DFT results

At the PBE+D3(BJ) level, neutral N on the P site (site 2 of 3) in AlB5N3P3 (Cm) (36-atom supercell, elemental reference states) shows a formation enthalpy of -0.83 eV. According to GGA-PBEsol, K3TaO8 (I-42m) has an a-axis lattice constant of 6.796 angstrom, a c lattice constant of 7.787 angstrom, a crystallographic density Dx of 3.936 g/cm³, a mean distance to the closest neighbouring atom of 1.840 angstrom and an avg. distance from K to its 4 NNs of 2.695 angstrom. In the lab, it shows a = 6.8 Å (powder X-ray diffraction). According to GGA-PBEsol, a (11-20) slab of Cd2ZnS3 (P3m1) (film thickness 6.1 Å) has an ionisation energy of 5.97 eV. At the GGA-PBEsol level, AlB2-type HfB2 (P6/mmm) shows an a-axis lattice constant of 3.127 angstrom, a c lattice constant of 3.448 angstrom, a crystallographic density Dx of 11.38 g/cm³, a mean distance to the closest neighbouring atom of 2.035 angstrom and an avg. distance from Hf to its 12 NNs of 2.496 angstrom. In the lab, it shows a = 3.142, c = 3.476 Å (hexagonal) and a density of 11.19 g/cm³ (hexagonal, theoretical density). At the MACE-MPA-0+D3(BJ) (machine-learned potential) level, InGa2Al3As5P (Cm) shows a heat of formation of -0.36 eV per atom. According to r²SCAN, hexagonal Laves phase ZrOs2 has a heat of formation of -0.45 eV per atom. At the GGA-PBEsol level, a (110) slab of B2 RuAl (Pm-3m) (film thickness 6.3 Å) shows an E_surf of 2.53 J m-2. According to PBE+D3(BJ), Cd2Hg2Cl3I5 (Pmm2) has an a-axis lattice constant of 4.310 angstrom, a lattice parameter b of 4.390 angstrom and a c lattice constant of 22.44 angstrom. According to r²SCAN, a (001) slab of NaO3Br (P2_13) (film thickness 10.0 Å) has a mean distance to the closest neighbouring atom of 1.801 angstrom, a geometric slab thickness excluding atomic radii of 9.371 angstrom and a minimum interatomic distance of 1.646 angstrom. At the r²SCAN level, a neutral O vacancy (next to 2 Fe) in Sr3CuFe2O6 (P4/mmm) (48-atom cell) shows a density of states N(E) averaged over approximately EF ± 0.4 eV of 0.239 states/eV per atom, a spin polarisation in the vicinity of the Fermi level of -46.70 %, a net magnetic moment of the simulation cell (spin only) of 28.05 μB and a largest atomic spin magnetic moment of 3.183 μB. At the GGA-PBE level, cubic AlP (remark: doubtful: it includes the strain energy of another functional's geometry) shows a heat of formation of -0.64 eV per atom. In the lab, it shows a formation enthalpy of -166.5 kJ/mol (single crystal, 298 K). According to r²SCAN+D3(BJ), rhombohedral BiI3 has a calculated min. direct gap of 2.698 eV. In experiments on BiI3 (R-3), the smallest direct gap is 1.96 eV (single crystal, spectroscopic ellipsometry).